Q: What does PBE+D3(BJ) give for a 2D slab of ZrSn2Se6 in C2/m (1-layer)?
A: The mean nearest-neighbour distance is 2.708 Å, the distance between the outermost atomic planes is 3.240 Å, the unit-cell parameter a is 3.799 Å and the cell parameter along the b axis is 19.89 Å.

Q: What does PBE give for ReCoP in Pnma?
A: The unit-cell parameter a is 5.625 Å, the cell parameter along the b axis is 3.794 Å, the unit-cell parameter c is 6.710 Å, the theoretical density is 12.81 g/cm^3, the mean nearest-neighbour distance is 2.221 Å and the minimum nearest-neighbour distance is 2.163 Å.

Task: estimate the PET-OMat-S (machine-learned potential) result for Fe8SnGeSi6 in R3.
Answer: volume 11.9 A^3/atom

Q: What does PBEsol give for Ba4ZrTiSn2O12 in I4/mmm?
A: The electron effective mass m* is 0.31 m_e.

Task: estimate the WC result for a 2D slab of Hf4Se3STe4 (remark: doubtful: it includes the strain energy of another functional's geometry).
Answer: ΔE_mix vs. isostructural 2D HfSeTe and 2D HfSTe -0.548 meV atom⁻¹

Task: estimate the PBEsol result for ZrTaSi4 in F222.
Answer: average DOS within approximately ±0.2 eV of the Fermi level 0.219 states/eV per atom

Task: estimate the MACE-MPA-0 (machine-learned potential) result for a neutral vacancy on the sulfur sublattice (next to 4 Zn) in CdZn2S3 in I-4m2 (vs. pure elements, 30 atoms/cell).
Answer: defect formation enthalpy ΔHf 3.81 eV

Q: What does HSE06@PBE give for neutral arsenic on the aluminum site in ordered AlP0.5As0.5 in P-4m2 (32-atom host supercell)?
A: The calculated widest band gap in the vicinity of the Fermi level is 0.753 eV and the calculated HOMO-LUMO gap is 0.570 eV.

Q: What does rVV10 give for a (0001)-oriented surface of NbMo2 in P-3m1 (5.6 Å thick film) (remark: doubtful: it includes the strain energy of another functional's geometry)?
A: The surface energy is 3.36 J/m^2.

Task: estimate the r2SCAN result for Mg substituting for Ag (4-fold site) in Ag3VO4 in P-1 (1 in 12).
Answer: unit-cell parameter a 4.823 Å, cell parameter along the b axis 5.794 Å, unit-cell parameter c 9.511 Å, avg. dopant–NN distance (4 neighbors) 2.014 Å and ΔV_atom/V_atom -0.476 %

Task: estimate the PBE result for a sheet of CrBr3 in R-3 (2 layers).
Answer: calculated bandgap 1.51 eV
In the lab, bulk CrBr3 (R-3) shows an optical gap of 1.68 eV (4.2 K, optical absorption).

Q: What does PBE+D3(BJ) give for Bi2Sb2Se3S3 in Cm?
A: The volume is 26.1 A^3/atom.

Q: What does PBE give for HfVSi4 in Amm2?
A: The E_form is -0.40 eV atom⁻¹.

Task: estimate the PBE result for a (100)-oriented surface of IrCu5 in C2/m (6.3 Å thick film) (remark: doubtful: it includes the strain energy of another functional's geometry).
Answer: surface energy 1.45 J/m^2

Q: What does rVV10 give for Ge2Sc2Te5 in P-3m1?
A: The unit-cell parameter a is 4.234 Å and the unit-cell parameter c is 17.25 Å.

Q: What does vdW-DF give for a (11-20)-oriented surface of Sc2CuGeN4 in P-6m2 (8.5 Å thick film) (remark: doubtful: it includes the strain energy of another functional's geometry)?
A: The surface energy is 0.83 J/m^2.